Crystal  Space group  System  Functional  Calculated band gap [eV]  experimental value
yttrium scandium aluminum nitride (YScAlN3)  #156  -1% strain applied along the [0001] axis  HSE06  1.2  -
C6Br4O6Ru2  #12  at 1 gigapascals  r2SCAN-L  2.3  -
FeSi-type ruthenium monosilicide  #198  uniaxial [001] strain of +3%, laterally clamped  HSE06  0.6  unstrained RuSi (P213): band gap 0.31 eV (activated resistivity)
magnesium cadmium sulfide (MgCdS2)  #156  -  LAK  2.7  -
strontium calcium fluoride (SrCa2F6)  #162  biaxially strained by +1.6% in the (0001) plane  HISS  9.8  -
calcium strontium fluoride (CaSrF2)  #166  -  r2SCAN  0.0  -
intermetallic Co3TlAl2  #123  lattice fixed to that of Co3GeAl2  r2SCAN  0.0  -
HfSi4C5  #156  -  SCAN+rVV10  1.4  -
intermetallic Nb10SnPb  #12  -  LDA  0.0  -
intermetallic CaZrIr2  #123  -  HSE12  0.0  -
moganite (silica)  -  biaxially strained by +1.5% in the (010) plane  PBEsol  5.6  unstrained SiO2 (phase not stated): band gap 9.0 eV (indirect)
intermetallic PdCuIn2  #123  -  HISS  0.0  -
YSeO3F  P21/m  -  MS-PBEl  4.5  -
BiAsSe  #12  at 1.5 gigapascals  HSE06+D3(BJ)  0.0  -
Lu2SSeH2  #164  -  PBEsol  1.7  -
intermetallic Zr8CuAgGa2  #89  -  r2SCAN  0.0  -
gallium aluminum nitride (GaAl2N3)  #164  +2% strain applied along the [11-20] axis  B1WC  3.9  GaAl2N3 (alloy, P63mc): band gap 4.87 eV (film, optical transmittance and reflectance)
In4NAs2P  #160  -  AM05  0.0  -
Cd2Ge2P3Sb  C2  -  HISS+SOC  1.4  -
AgBiW2O8  P-1  -  HSEsol  2.8  -
Ge4SSeTe2  #160  -  vdW-DF-cx  0.3  -
γ′-Ni3Al  Pm-3m  +0.8% biaxial strain in the (001) plane  WC  0.0  unstrained Ni3Al (Cu3Au type, Pm-3m): band gap 0 eV (a metal, no gap)
intermetallic RuCoAl2  #65  -  HSE06  0.0  -
NbAs  P4/nmm  -  PBEsol+DMFT  0.0  NbAs (I41md): band gap 0 eV (metallic, no gap)